First-principles data

At the PBEsol level, AgCuMn2P2 (space group Pmm2) shows a mean atomic volume of 13.2 Å³/atom.
According to LDA, CuAlTe2 (space group P3m1) (at 4 GPa) has a mean atomic volume of 25.3 Å³/atom.
At the PBEsol+D3(BJ) level, KSnClI2 (space group P4/mmm) (P = 4 GPa) shows a mean atomic volume of 34.2 Å³/atom.
At the SevenNet-0 (machine-learned potential) level, Ir2RhNiAl4 (space group P4mm) (+0.75% biaxial strain parallel to (001)) shows a mean atomic volume of 13.3 Å³/atom.
In experiments on unstrained GaP (F-43m), the volume is 20.24 Å³/atom (diffraction). According to LDA, wurtzite GaP (space group P63mc) (+1.5% biaxial strain parallel to (0001)) has a mean atomic volume of 20.5 Å³/atom.
At the PET-OMat-S (machine-learned potential) level, Ta2VC3 (space group Immm) (-0.75% biaxial strain in the (100) plane) shows a mean atomic volume of 10.5 Å³/atom.
At the PBEsol level, W2CoNi (space group P4/mmm) (remark: not the ground state) shows a mean atomic volume of 13.0 Å³/atom.
At the PET-OMat-S (machine-learned potential) level, CaV2O6 (space group C2/m) (P = 6 GPa) shows a mean atomic volume of 12.0 Å³/atom.
According to PBEsol, GdLaPd4 (space group F-43m) has a mean atomic volume of 18.8 Å³/atom.
At the PBEsol level, CuIn2 (space group P-3m1) (P = 4 GPa) shows a mean atomic volume of 18.9 Å³/atom.
In the lab, HfNBr (Pmmn) at ambient pressure shows a volume of 21.12 Å³/atom (diffraction). According to PET-OMat-S+D3(BJ) (machine-learned potential), α-HfNBr (P = 2 GPa) has a mean atomic volume of 19.9 Å³/atom.
According to PET-OMat-S (machine-learned potential), Sr2MgIrO6 (space group Fm-3m) (-1% biaxial strain in the (111) plane) has a mean atomic volume of 12.5 Å³/atom.
According to PBEsol, HfW (space group Pm-3m) has a mean atomic volume of 17.9 Å³/atom.
Experimentally, unstrained KAg2PS4 (I-42m) has a volume of 22.56 Å³/atom (diffraction). According to PBEsol, KAg2PS4 (space group I-42m) (+3% biaxial strain parallel to (100)) has a mean atomic volume of 22.5 Å³/atom.
According to PBEsol, Cd2Zn3S5 (space group R3m) (-3% biaxial strain parallel to (11-20)) has a mean atomic volume of 20.8 Å³/atom.
At the PBE level, Al4P3As (space group R3m) (uniaxial [1-100] strain of -1%) shows a mean atomic volume of 21.4 Å³/atom.